{"formula": "SNF", "sg": "P-421c", "case": "at 2 GPa", "xc": "rVV10", "average volume per atom [Å³ per atom]": 13}
{"formula": "Li4HF3", "sg": "Pm-3m, cubic", "xc": "LDA", "average volume per atom [Å³ per atom]": 8}
{"formula": "calcium trisulfide (CaS3)", "sg": "P-42_1m, tetragonal", "xc": "PBEsol", "average volume per atom [Å³ per atom]": 19}
{"formula": "Cs2Cd2SPo2", "sg": "C2/m, monoclinic", "case": "+3% axial strain in the [001] direction", "xc": "r2SCAN", "average volume per atom [Å³ per atom]": 40}
{"formula": "Zr2MoAu", "sg": "Fm-3m, cubic", "case": "ε_biax = +3% in the (001) plane", "xc": "HISS", "average volume per atom [Å³ per atom]": 20}
{"formula": "Li2TeIBr5", "sg": "Cm, monoclinic", "xc": "HSE06+D3", "average volume per atom [Å³ per atom]": 30}
{"formula": "YZn2GaAl", "sg": "Imm2", "xc": "r2SCAN", "average volume per atom [Å³ per atom]": 18}
{"formula": "NbGa", "sg": "Cmcm", "case": "-0.5% biaxial strain in the (010) plane", "xc": "LDA", "average volume per atom [Å³ per atom]": 16}
{"formula": "W2ZnO4", "sg": "Fd-3m, cubic", "xc": "MS-B86bl", "average volume per atom [Å³ per atom]": 11}
{"formula": "SrSn2", "sg": "Pnma, orthorhombic", "xc": "HSE03", "average volume per atom [Å³ per atom]": 33}
{"formula": "ZnHg3Te4", "sg": "R3m, rhombohedral", "xc": "PBEsol", "average volume per atom [Å³ per atom]": 33}
{"formula": "Hf2CN", "sg": "I4_1/amd, tetragonal", "xc": "WC", "average volume per atom [Å³ per atom]": 12}
{"formula": "MoSi2C3", "sg": "P6_3mc, hexagonal", "xc": "HSE06", "average volume per atom [Å³ per atom]": 11}
{"formula": "W2GeSi3", "sg": "C2, monoclinic", "xc": "MACE-MPA-0 (machine-learned potential)", "average volume per atom [Å³ per atom]": 14}
{"formula": "Au2AgCu2Sn", "sg": "P-4m2, tetragonal", "xc": "r2SCAN", "average volume per atom [Å³ per atom]": 19}
{"formula": "1T-platinum disulphide", "xc": "SCAN+rVV10", "average volume per atom [Å³ per atom]": 19, "experiment": "volume = 18.26 Å³/atom (diffraction)"}
{"formula": "Hf2PtNiGe2", "sg": "R3m, rhombohedral", "xc": "PBEsol", "average volume per atom [Å³ per atom]": 18}
{"formula": "Ge2STe", "sg": "Cm, monoclinic", "case": "ε_biax = +1% in the (100) plane", "xc": "SevenNet-l3i5 (machine-learned potential)", "remark": "doubtful: it relaxed to a cell whose proportions differ from the given one's by over 8%", "average volume per atom [Å³ per atom]": 25}
{"formula": "GeSiC2", "sg": "R3m, rhombohedral", "case": "pressurized to 15 GPa", "xc": "PET-OMat-S (machine-learned potential)", "average volume per atom [Å³ per atom]": 11}
{"formula": "BaSrHf3S8", "sg": "Cm", "xc": "MACE-MPA-0 (machine-learned potential)", "average volume per atom [Å³ per atom]": 27}
{"formula": "B7As2Sb5", "sg": "R3m, rhombohedral", "xc": "PBEsol", "average volume per atom [Å³ per atom]": 17}
{"formula": "Rb2CaZnF6", "sg": "Fm-3m, cubic", "xc": "BEEF-vdW", "average volume per atom [Å³ per atom]": 17}
{"formula": "IrCu3Ag2", "sg": "P-3m1", "xc": "LDA", "average volume per atom [Å³ per atom]": 13}
{"formula": "Sn4S5", "sg": "I4/m, tetragonal", "case": "ε_biax = +1.2% in the (110) plane", "xc": "PET-OMAD-S (machine-learned potential)", "average volume per atom [Å³ per atom]": 24}